{"compound": "As2Te3", "system": "sheet, -0.8% biaxial strain in its plane", "method": "GGA-PBEsol", "energy relative to the unstrained cell [meV/atom]": 0.836, "mean in-plane stress, positive in tension [N/m]": -0.407}
{"compound": "ordered Si0.5Ge0.5", "space_group": "P21/m", "system": "+1.2% biaxial strain in the (001) plane", "method": "Tersoff (force field)", "energy relative to the unstrained cell [meV/atom]": 3.531, "mean in-plane stress, positive in tension [GPa]": 2.181}
{"compound": "NNb", "space_group": "Fm-3m", "method": "LDA (VWN)", "remark": "doubtful", "mean Fermi velocity [10⁵ m/s]": 8.471}
{"compound": "HfNbO4", "space_group": "P21", "method": "TPSS", "remark": "doubtful", "density of states within about 0.4 eV of the Fermi level [states/eV per atom]": 0.400}
{"compound": "GaMn3N", "space_group": "Pm-3m", "experimental value": "ordered moment 2.34 μB (cubic, for Mn, 4.2 K)", "method": "GGA-PBE", "density of states within about 0.2 eV of the Fermi level [states/eV per atom]": 0.637, "spin polarisation near the Fermi level [%]": -27.49, "largest spin moment on one atom [μB]": 0.948}
{"compound": "N2VZr", "space_group": "P-6m2", "method": "PET-OMat-S (machine-learned potential)", "bulk modulus [GPa]": 250}
{"compound": "27R-CSi", "system": "+1% biaxial strain in the (0001) plane", "experimental value": "unstrained CSi (4H, P63mc): hole mass 1 m_e (300 K)", "method": "GFN1-xTB (tight binding)", "hole mass (harmonic mean over directions) [m_e]": 0.886, "energy relative to the unstrained cell [meV/atom]": 3.408, "mean in-plane stress, positive in tension [GPa]": 4.752}
{"compound": "Ti3WIrCu5", "space_group": "Amm2", "system": "at 8 GPa", "method": "LDA", "density of states within about 0.2 eV of the Fermi level [states/eV per atom]": 0.683}
{"compound": "Ga2InN3", "space_group": "Cm", "method": "HSE06@PBE", "theoretical smallest direct gap [eV]": 1.758}
{"compound": "CsCl-type MnRh", "experimental value": "MnRh (tetragonal CuAu (L1_0) type, P4/mmm): ordered moment 2.3 μB (for Mn, 77 K, neutron diffraction)", "method": "GGA-PBEsol", "density of states within about 0.2 eV of the Fermi level [states/eV per atom]": 0.783, "spin polarisation near the Fermi level [%]": 76.25, "largest spin moment on one atom [μB]": 3.381}
{"compound": "CHfNZr", "space_group": "P4/mmm", "method": "GGA-PBEsol", "energy of formation [eV per atom]": -1.5}
{"compound": "rhombohedral graphite (C)", "space_group": "R-3m", "system": "started as C2/m", "experimental value": "C (diamond, Fd-3m): bulk modulus 442 GPa", "method": "LDA", "bulk modulus [GPa]": 171}
{"compound": "TaW2MoSe8", "space_group": "Pmm2", "method": "GFN1-xTB (tight binding)", "bulk modulus [GPa]": 53}
{"compound": "Bi2Sb4Se6Te3", "system": "2D form, +1.2% biaxial strain in its plane", "method": "GGA-PBE", "electron affinity [eV]": 5.0}
{"compound": "Ge3Pt2", "space_group": "P-3m1", "method": "r²SCAN", "remark": "doubtful: it includes the strain energy of another functional's geometry", "energy of formation [eV per atom]": -0.2}
{"compound": "K2SnTe3", "space_group": "Cmce", "system": "-2.25% biaxial strain in the (010) plane", "method": "WC", "theoretical smallest direct gap [eV]": 0.991}
{"compound": "B1 IK", "system": "at 3 GPa", "experimental value": "IK (Fm-3m) at ambient pressure: volume 44.09 Å³/atom (diffraction)", "method": "LDA", "volume [Å³ per atom]": 35}
{"compound": "Au4In2NiSn", "space_group": "Pmm2", "method": "PET-OMat-S (machine-learned potential)", "remark": "without LO-TO splitting", "top optical phonon [cm⁻¹]": 164}
{"compound": "ordered Mg0.5Zn0.5O", "space_group": "P-4m2", "system": "-3% biaxial strain in the (001) plane, other dimensions held", "experimental value": "Mg0.5Zn0.5O (alloy): band gap 4.5 eV (film, metastable solid solution)", "method": "LDA", "theoretical band gap [eV]": 2.2}
{"compound": "CaMgS8W2", "space_group": "I-4", "method": "PET-OMAD-S (machine-learned potential)", "elastic constant C11 [GPa]": 71.85, "elastic constant C12 [GPa]": 47.51, "elastic constant C13 [GPa]": 34.53, "elastic constant C33 [GPa]": 40.55, "elastic constant C44 [GPa]": 10.12}
{"compound": "MnS2Se2Ti2", "space_group": "C2/m", "method": "SevenNet-0 (machine-learned potential)", "energy of formation [eV per atom]": -1.1}
{"compound": "HFeO2", "space_group": "Pnma", "experimental value": "HFeO2 (Cmc21): volume 9.32 Å³/atom (diffraction)", "method": "GGA-PBEsol", "volume [Å³ per atom]": 7}
{"compound": "BaSrO2", "space_group": "P4/mmm", "method": "MACE-MPA-0 (machine-learned potential)", "energy of formation [eV per atom]": -2.7}
{"compound": "La2SbBi", "space_group": "R-3m", "method": "PET-OMat-S (machine-learned potential)", "energy of formation [eV per atom]": -1.1}